{"compound": "titanium(IV) oxide", "space_group": "No. 180", "lab value": "TiO2 (P42/mnm): volume 10.40 Å³/atom (diffraction)", "method": "AM05", "cell volume per atom [A^3/atom]": 19.7}
{"compound": "rhombohedral perovskite lanthanum aluminium oxide", "system": "(0001) biaxial strain, ε = -0.8%", "lab value": "unstrained LaAlO3 (R-3c): volume 11.05 Å³/atom (diffraction)", "method": "optB88-vdW", "cell volume per atom [A^3/atom]": 11.0}
{"compound": "Ca₂FeNbO₆", "space_group": "No. 25", "method": "DFT (PBE)", "magnetic moment per atom [μ_B/atom]": 0.40}
{"compound": "demicheleite-(I) (BiSI)", "space_group": "Pnma", "system": "-1.5% uniaxial strain along [100]", "method": "DFT (LDA)", "elastic strain energy [meV/atom]": 0.970, "uniaxial stress (tension positive) [GPa]": -0.736}